r2SCAN gives the (100) surface of Au1 P1 Sr1 (Immm) (8.6 Å slab) an ionization potential (IP) of 3.65 eV.
r2SCAN+D3(BJ)-ATM predicts that the (11-20) surface of K1 Lu1 O2 (P6₃/mmc) (6.7 Å slab) has an ionization potential (IP) of 3.36 eV.
HISS+SOC gives a sheet of SnWMoS6 (Cm) (2 layers) a calculated energy band gap of 1.19 eV.
PBEsol gives Bi1 La1 Ni2 Sb1 (P4/nmm) a density of states within about 0.2 eV of the Fermi energy of 0.480 states/eV per atom.
PBEsol predicts that Co3 Ni3 Pd2 (P3m1) has an a-axis length of 2.565 Å and a cell parameter along the c axis of 16.34 Å.
MACE-MPA-0 (machine-learned potential) predicts that Cd1 O1 (P6₃/mmc) has an atomic volume of 16.1 Å3/atom. Measurements on Cd1 O1 (Fm-3m) find a volume of 12.94 Å³/atom (diffraction).
r2SCAN predicts that a substitutional aluminum impurity at the silicon site (site 4 of 4) in C5 Si4 Ti1 (Cm) (1-in-12 replacement) has an a-axis length of 10.44 Å, a lattice parameter b of 3.107 Å, a cell parameter along the c axis of 7.755 Å, a mean dopant-site bond length (CN = 4) of 2.007 Å and an atomic volume change ΔΩ/Ω_0 of 1.107 %.
PBEsol gives a neutral missing tungsten atom (site 2 of 6) in ordered Hf₀.₅Ti₀.₅W₇ (Cmmm) (simulation box of 32 atoms) a density of states within about 0.4 eV of the Fermi energy of 0.609 states/eV per atom.
N12 gives the (11-20) surface of Al5 Ir1 Ni2 Rh2 (R3m) (8.3 Å slab) (remark: doubtful: it includes the strain energy of another functional's geometry) a γ_surf of 1.98 J m-2.
r2SCAN gives neutral iridium on the gallium site in Ga2 Hf5 Ir1 (Fmmm) (32-atom supercell, referenced to the pure elements) a ΔE_f of -0.90 eV.
PBEsol gives a neutral Y vacancy (8-fold site) in Y5Ru4Ga (P4/mmm) (40-atom cell, from the pure elements) a ΔE_f of 5.41 eV.
HSE12 predicts that Au2 Rh1 Sc1 (I4/mmm) has a calculated energy band gap of 0.00 eV.
HISS gives the (10-10) surface of VMoF6 (R-3) (4.5 Å film) an ionization potential (IP) of 8.15 eV.
rVV10 gives a nanosheet of Ge1 Te4 Ti1 (Cmc2₁) (2 ML) a cleavage energy of 0.48 J m-2.
r2SCAN gives the (11-20) surface of ordered InP₀.₅As₀.₅ (P-6m2) (9.7 Å slab) a workfunction of 5.25 eV.
BEEF-vdW predicts that the (100) surface of Fr1 Li1 Mg1 Te2 (I-4m2) (6.9 Å slab) (remark: doubtful: the cells may differ in a second way, such as a distortion that only some of them made, so their differences needn't come from the stated change) has a conduction band minimum below the vacuum level of 3.38 eV.
r2SCAN+rVV10 predicts that a sheet of ZrSnSe4 (P21/m) (2 layers) has a m_h* (harmonic average over directions) of 0.297 m_e.
PBEsol gives a neutral missing bromine atom (site 1 of 2) in Br3 Cs1 Cu1 (I4/mmm) (30-atom supercell, referenced to the pure elements) (remark: doubtful) a ΔE_f of 1.29 eV.
PBEsol gives neutral hafnium on the vanadium site in a sheet of ordered Hf₀.₅Ti₀.₅VSe₄ (simulation box of 36 atoms) (remark: doubtful) a vertical height h between the lowest and highest atoms of 3.296 Å, an avg. 1NN radial relaxation around the defect (+ outward, − inward) of 0.122 Å and a maximum change in position of a host atom of 0.138 Å.
HSE06 predicts that the (001) surface of B3 N1 Ti3 (Cmcm) (6.0 Å slab) (remark: doubtful: it includes the strain energy of another functional's geometry) has a γ_surf of 3.51 J m-2.
r2SCAN predicts that a neutral hydrogen interstitial defect in Ni1 Ru2 Sc3 (P4/mmm) (simulation box of 24 atoms) has a density of states within about 0.4 eV of the Fermi energy of 0.427 states/eV per atom.
HSE06 predicts that a substitutional germanium impurity at the tin site in O4 Sn2 Ti1 (P4₂/mbc) (1-in-8 replacement) has an a-axis length of 8.492 Å, a cell parameter along the c axis of 5.897 Å, a mean dopant-site bond length (CN = 3) of 1.946 Å and an atomic volume change ΔΩ/Ω_0 of -1.418 %.
HSE06 gives the (100) surface of Ga1 In1 O6 W1 (P-42₁m) (9.4 Å slab) an ionization potential (IP) of 8.55 eV.
PET-OMAD-S (machine-learned potential) gives the (0001) surface of Al1 Ga2 Pt2 (P-3m1) (10.3 Å slab) a γ_surf of 1.16 J m-2.